At the r2SCAN level, AgAu2In2Pd (space group R3m, rhombohedral) shows a density of states within about 0.2 eV of the Fermi energy of 0.369 states/eV per atom. Measurements on NpSe (Fm-3m) find an ordered moment of 1.3 μB (for Np). According to r2SCAN, NpSe (space group Pm-3m) has a density of states within about 0.2 eV of the Fermi energy of 1.663 states/eV per atom, a ⟨vF⟩ of 1.120 10⁵ m/s, a spin polarisation near the Fermi level of 96.81 % and a maximum site-projected spin moment of 4.489 μB. According to PBEsol, Ir5Pt (space group Cmmm, orthorhombic) has a density of states within about 0.2 eV of the Fermi energy of 1.006 states/eV per atom. At the LDA level, Al2Ta2TiW3 (space group Pm, monoclinic) shows a density of states within about 0.2 eV of the Fermi energy of 1.053 states/eV per atom.